Computed values

r2SCAN+rVV10 run on Co3TeO6 (space group R3) (remark: the magnetic order is undecided) finished: maximum on-site magnetic moment = 2.54 μB, saturation magnetization = 0.33 T, E(lowest non-FM order) − E(FM) = -18 meV per magnetic atom [experiment: ordered moment = 2.87 μB (for Co, 1.5 K, neutron powder diffraction)]